formula & space group & system & functional & remark & result & lab value \\
\hline
CoNaCs$_{2}$F$_{6}$ & No. 225 & under uniaxial strain of -0.5% in the [111] direction & DFT-PBEsol & - & volume 16.2 Å³/atom & - \\
Ta3WS8 & Cmmm & - & DFT-PBEsol & - & volume 19.3 Å³/atom & - \\
ordered InSe$_{0.5}$S$_{0.5}$ & - & two-dimensional structure, biaxially strained in plane by +1.5% & DFT-PBE & - & computed smallest direct gap 1.331 eV & - \\
Ta3W2C5 & C2/m & - & PET-OMat-S (machine-learned potential) & - & volume 11.0 Å³/atom & - \\
La$_{3}$Cs$_{3}$Si$_{2}$I$_{4}$ & No. 9 & - & DFT-PBE & - & computed band gap 0.64 eV & - \\
Ga6AlSb7 & Imm2 & - & DFT (LDA) & - & volume 27.9 Å³/atom & - \\
MoWSeTe$_{3}$ & No. 6 & - & RPBE & doubtful: it includes the strain energy of another functional's geometry & formation energy -0.16 eV/atom & - \\
alpha-Sn & - & -1.5% isotropic strain within the (001) plane & DFT-PBEsol & without LO-TO splitting & highest zone-center phonon frequency 187 cm-1 & Sn (diamond cubic (alpha-Sn), Fd-3m): highest zone-centre phonon 198 cm⁻¹ (film, 300 K, Raman spectroscopy) \\